Calculated properties

ZnRu2W (P4/mmm) was studied in HSE12, where its K_0 equals 247 GPa.

Within DFT-PBEsol, scheelite-type ScVO4 (I41/a) (-1.6% uniaxial strain along [110]) is found to have a calculated direct band gap of 2.184 eV. Experimentally, unstrained ScVO4 (I41/amd) has an optical gap of 3.49 eV (77 K, lowest band of the luminescence excitation spectrum).

InGe2Te3 (Immm) was studied in r2SCAN+SOC (remark: doubtful: it includes the strain energy of another functional's geometry), where its ΔE_f equals -0.11 eV/atom.

TiMnS8 (P422) was studied in r2SCAN+rVV10, where its calculated band-gap energy equals 0.00 eV.

GaNi5Ti4 (P4/mmm) was studied in DFT-r2SCAN, where its density equals 7.028 g/cc, its nearest-neighbor distance averaged over all atoms equals 2.561 angstrom, its unit cell dimension a equals 2.991 angstrom and its average Ni-site bond length (first coordination sphere) equals 2.667 angstrom.

Within DFT-r2SCAN, TiCoAg (I4mm) (at 7.5 GPa) is found to have a N(E) within ~0.2 eV of E_F of 0.524 states/eV per atom and a mean carrier speed at the Fermi energy of 2.624 10⁵ m/s.

Within evGW@r2SCAN, K3AlF6 (Fm-3m) (+1% biaxial strain in the (001) plane) is found to have a calculated direct band gap of 11.77 eV.

Within DFT-PBEsol, IrFe3Hf4 (P4/mmm) (remark: doubtful) is found to have an electron spin polarization in an energy window around E_F of 57.83 %.

Al3Ni2 (I4/mmm) (uniaxial strain ∥ [100]: +1.2%) was studied in PBEsol+DMFT, where its maximum dynamically screened moment of a d shell in the paramagnetic state equals 0.013 Bohr magnetons, its max. instantaneous d moment equals 0.929 Bohr magnetons and its m*/m_band equals 1.106.

Within MACE-MPA-0 (machine-learned potential), Ni9SbSn2 (P4/mmm) (remark: without LO-TO splitting) is found to have a highest optical phonon frequency at Γ of 238 cm⁻¹.

Ni3HgAl2 (P4/mmm) (on the lattice of Ni3ZnAl2) was studied in vdW-DF-C09, where its N(E) within ~0.2 eV of E_F equals 0.426 states/eV per atom.

Within DFT-PBEsol, Hf3Si3N8 (C2) (-0.5% biaxial strain parallel to (001)) is found to have an E_strain of 0.675 meV/atom and a half-trace of the in-plane stress tensor (compression negative) of -1.742 GPa.

Within DFT-r2SCAN, ZrCaLi2As4 (P4mm) (-0.75% biaxial strain parallel to (110)) is found to have a unit cell dimension a of 3.792 angstrom, a cell length c of 10.51 angstrom, a density of 4.889 g/cc, a nearest-neighbor distance averaged over all atoms of 2.667 angstrom, a distance from calcium to the closest atom in its first coordination shell of 2.976 angstrom and a maximum first-shell Ca–neighbour separation r_max of 3.168 angstrom.

Within DFT-PBEsol, Cd2Au3PdCa2 (P3m1) is found to have an elastic stiffness c33 of 115.5 GPa, an elastic stiffness c44 of 26.12 GPa, a Poisson's ratio (Voigt–Reuss–Hill average) of 0.362, a longitudinal wave velocity of the polycrystalline aggregate of 3.395 km/s, a speed of sound (shear waves, polycrystal) of 1.579 km/s and a Debye characteristic temperature from elastic data of 191.9 K.

Ir2Co3PtAl2 (Pmmm) was studied in DFT-PBEsol (remark: without LO-TO splitting), where its highest optical phonon frequency at Γ equals 344 cm⁻¹.

Within BLYP, Sn3Ni3Cu4Ag2 (P3m1) is found to have a calculated band-gap energy of 0.00 eV.

Within DFT-r2SCAN, Al2InSc3N6 (Amm2) (uniaxial strain ∥ [010]: +2.4%) is found to have an average volume per atom of 10.9 A^3/atom.

Within AK13, cobalt(III) chloride (CoCl3) (R-3) is found to have an energy at which optical absorption first reaches 10 per micrometre of 1.938 eV, a R(589 nm) of 24.85 %, a n at 589 nm of 2.781, an optical extinction coefficient at a wavelength of 589 nm of 0.711, a n at 193 nm of 0.073 and an optical extinction coefficient at a wavelength of 193 nm of 0.473.

Ga2Ag7 (P-3m1) was studied in PET-OMat-S (machine-learned potential), where its average volume per atom equals 17.6 A^3/atom.

CoPt2Y2 (Immm) (at a pressure of 15 GPa) was studied in AM05, where its N(E) within ~0.2 eV of E_F equals 0.816 states/eV per atom.

Within SOGGA11-X, CSe2 (P42/mnm) (at 2 GPa, started as P41212) (remark: doubtful: it includes the strain energy of another functional's geometry) is found to have an enthalpy relative to the P42/mnm phase of -9.08 meV/atom.

In5As3S3 (Pmm2) (+3.6% biaxial strain parallel to (010), zero out-of-plane strain) was studied in PBE0, where its calculated band-gap energy equals 1.49 eV.

Within DFT-HSE06, RhMnNi2Se8 (C2/m) (remark: not the ground state) is found to have a net magnetic moment μ of 0.23 μ_B/atom.

Ni5Al7 (Pmm2) was studied in DFT-HSE06 (remark: doubtful: it includes the strain energy of another functional's geometry), where its ΔE_f equals -0.39 eV/atom.